First-principles data

NaIn(TeO3)2 in Pbca, no. 61 by revPBE → calculated Eg 2.94 eV
Sr4V2O4(Se2O5)(SeO3)4 in Fdd2, no. 43 by r2SCANh → calculated Eg 3.88 eV; vs measured: band gap 2.66 eV (powder, UV-vis diffuse reflectance)
RbBiGeS4 in P2_1/c, no. 14, on the r2SCAN+rVV10 structure by PBE0 → calculated Eg 3.25 eV; vs measured: RbBiGeS4 (monoclinic): band gap 2.23 eV
LiV3O8 in P2_1/m, no. 11 by DFT-HSE06 → calculated Eg 3.03 eV
Pb2NbO2(SeO3)2Cl in P2_1, no. 4, on the r2SCAN structure by G₀W₀@r2SCAN → calculated Eg 4.38 eV; vs measured: Pb2NbO2(SeO3)2Cl (monoclinic): band gap 3.67 eV
Li2PbGeS4 in I-42m, no. 121, on the r2SCAN structure by G₀W₀@r2SCAN, plus r2SCAN's shift by spin-orbit coupling → calculated Eg 2.68 eV; vs measured: band gap 2.41 eV
BaCuSeF in P4/nmm, on the r2SCAN structure by r2SCAN with spin-orbit coupling → calculated Eg 1.68 eV; vs measured: band gap 3.0 eV (298 K, bulk sample, undoped)
Li2Mo2O5(SeO3)2 in Pmn2_1, no. 31 by RPBE → calculated Eg 2.27 eV
BaCoF4 in Cmc2_1, no. 36 by revPBE+D3 → calculated Eg 0.87 eV
Cs2AgSbCl6 double perovskite in Fm-3m, no. 225 by HSEsol → calculated Eg 2.05 eV
GdVO4 in I41/amd by rVV10 → calculated Eg 2.84 eV
Cs2AgVS4 in Fddd, no. 70 by B3LYP → calculated Eg 2.79 eV
CaNb2O6 in Pbcn, no. 60, on the r2SCAN structure by HLE17 → calculated Eg 3.82 eV
CsB3O5 in P2_12_12_1, no. 19, on the r2SCAN structure by an optimally tuned hybrid with spin-orbit coupling → calculated Eg 9.33 eV; vs measured: optical gap 7.42 eV (absorption edge)
chalcopyrite LiGaTe2 in I-42d, no. 122, on the r2SCAN+rVV10 structure by G₀W₀@HSE06 → calculated Eg 3.10 eV; vs measured: band gap 2.41 eV
BaSrTi2O6 in Fm-3m by HSE06+D3 → calculated Eg 3.37 eV; vs measured: Ba0.5Sr0.5TiO3 (alloy, Pm-3m): optical gap 3.2 eV (film, spin-coated at 8000 rpm on Si, annealed at 850 C, Tauc plot from reflectance)